DFT results

In experiments on NiAl (Pm-3m), the formation enthalpy is -28.1 kcal/mol (298 K). beta-nickel monoaluminide was studied in optB88-vdW, where its formation energy equals -0.66 eV per atom. Experimentally, Ag8GeS6 (Pna21) has a formation enthalpy of -288 kJ/mol (at 298 K, by electromotive force measurements). Ag₈GeS₆ [Pna2₁] was studied in vdW-DF-cx (remark: it relaxed far from the starting structure), where its formation energy equals -0.14 eV per atom. pyrite-type RhSe2 [Pa-3] was studied in LDA, where its formation energy equals -0.48 eV per atom. Within PBE+D3, InKS₂ [C2/c] is found to have a formation energy of -1.00 eV per atom.